Computed values

Task: estimate the r²SCAN result for a (100)-oriented surface of half-Heusler TiRhSn.
Answer: workfunction 4.09 eV

Task: estimate the r²SCAN result for NaPt4Ga2 (P42/mnm).
Answer: mean atomic volume 17.0 Å³/atom

Task: estimate the r²SCAN result for MgBe2As2 (P-3m1).
Answer: r2SCAN electronic dielectric constant 9.38

Task: estimate the r2SCAN+rVV10 result for a (001)-oriented surface of Dy3Sb2Te (Immm).
Answer: workfunction 3.02 eV

Task: estimate the r2SCAN+rVV10 result for CuB2C8N8 (C2/m).
Answer: ρ 1.74 g/cm^3, energy relative to competing phases 633 meV/atom and atomization energy per atom 5.82 eV/atom

Task: estimate the G0W0@r2SCAN (with r2SCAN's spin-orbit coupling added) result for GeIrSe (P21).
Answer: theoretical min. direct gap (G0W0, incl. SOC) 1.17 eV and theoretical ΔE_g (direct minus fundamental, SOC-corrected G0W0) 0.00 eV

Q: What does r²SCAN give for huttonite (thorium orthosilicate)?
A: The static relative permittivity is 17.5.

Task: estimate the r2SCAN+rVV10 result for Hf5BN4 (I4/m).
Answer: magnetic moment per atom 0.00 μB per atom

Q: What does r²SCAN give for SrCaMnO4 (I4mm)?
A: The shear modulus G is 89 GPa and the Young's modulus of elasticity is 223 GPa.

Q: What does a learned potential (on structures that it relaxed and DFT didn't) give for inverse spinel magnesium gallium oxide (Imma) (ion: O, by: vacancy, directions: 1)?
A: The O vacancy migration barrier along the lowest-energy path (machine-learning potential) is 1.31 eV.

Task: estimate the r²SCAN result for HfOsSb (F-43m).
Answer: magnetic moment per atom 0.00 μB per atom

Q: What does r2SCAN+rVV10 give for CuHgAuSnTe3S (Cm)?
A: The mean atomic volume is 28.7 Å³/atom.

Task: estimate the r2SCAN+rVV10 result for Ti5Bi (Cmmm).
Answer: ΔE_f -0.12 eV/atom

Q: What does r²SCAN give for BaSm5Al3Si9ON20 (P1) (remark: 4f moments left out)?
A: The magnetic moment per atom is 0.00 μB per atom.

Task: estimate the r²SCAN result for the O_{i} defect in Cr5N6 (P63/mcm).
Answer: O–host binding energy for a single guest atom -0.99 eV, relaxation volume of one O interstitial 9.0 Å³ and net cell magnetic moment change ΔM for one added O atom 0.00 μB

Task: estimate the r²SCAN result for the (011) surface of Y3TaO7 (C2221).
Answer: surface energy 0.94 J/m2

Task: estimate the r²SCAN result for Li4FeNbW2O12 (P1).
Answer: largest local moment 3.81 μB, magnetisation μ_0M 0.00 T and energy by which FM order is favored over the best competing order -19 meV per magnetic atom

Task: estimate the GGA-PBEsol result for SrRh2Ga2 (Fddd).
Answer: theoretical energy gap 0.00 eV

Task: estimate the r²SCAN result for Ag3SnP7 (P21/m).
Answer: mean atomic volume 20.1 Å³/atom
Experimentally, it has a volume of 19.82 Å³/atom (diffraction).

Q: What does r²SCAN give for TmRh4Ge2 (Pnma)?
A: The mean atomic volume is 15.3 Å³/atom.

Task: estimate the r2SCAN+rVV10 result for Ga2GeSiSb2 (P3m1).
Answer: ρ 5.14 g/cm^3, energy relative to competing phases 114 meV/atom, atomization energy per atom 3.45 eV/atom and electronic DOS g(E_F) 0.04 per eV per atom

Task: estimate the r²SCAN result for Zr3CuGa3 (Cmcm).
Answer: magnetic moment per atom 0.00 μB per atom

Task: estimate the r²SCAN result for chalcopyrite cadmium silicon diarsenide (I-42d).
Answer: mean atomic volume 23.9 Å³/atom

Q: What does r²SCAN give for interstitial H in α-NbO2 (I41/a)?
A: The H–host binding energy for a single guest atom is -0.89 eV, the relaxation volume of one H interstitial is 3.6 Å³ and the net cell magnetic moment change ΔM for one added H atom is 1 μB.

Task: estimate the HSE result for BiZrO4 (P-1).
Answer: theoretical E_g^dir 2.51 eV, theoretical E_g (with SOC) 2.51 eV, ρ 7.64 g/cm^3 and energy relative to competing phases 57 meV/atom

Task: estimate the r2SCAN+rVV10 result for Pd5GeSb (P63cm).
Answer: mean atomic volume 15.8 Å³/atom

Task: estimate the r²SCAN result for Zr4BN3 (Pm-3m).
Answer: E_surf for the lowest-energy termination of the most easily formed face in the N-rich limit 1.54 J/m2 and Φ (lowest-energy face, lowest-energy termination, N-rich limit) 2.26 eV

Task: estimate the r2SCAN+rVV10 result for spiroffite (Mn2Te3O8).
Answer: ρ 5.19 g/cm^3, energy relative to competing phases 34 meV/atom and atomization energy per atom 4.31 eV/atom

Task: estimate the r²SCAN result for a (105)-oriented surface of NaHf4N5 (Immm).
Answer: surface energy 1.48 J/m2

Task: estimate the HSE06+D3 result for Sb2TeSe2 (R3m).
Answer: mean atomic volume 26.9 Å³/atom
In the lab, it shows a volume of 28.79 Å³/atom (diffraction).

Q: What does r²SCAN give for a (101)-oriented surface of Zr2Ni3 (Fdd2)?
A: The meta-GGA (r2SCAN) adsorption energy for *H is -0.87 eV.

Task: estimate the a search for surface states (r2SCAN) result for Zn3BeSe4 (I-42m) (remark: may differ on a face or cut of like energy).
Answer: theoretical extent of unoccupied surface states into the band gap 0.00 eV, theoretical extent of occupied surface states into the band gap 0.01 eV and theoretical energy range of the band gap covered by surface states 0.01 eV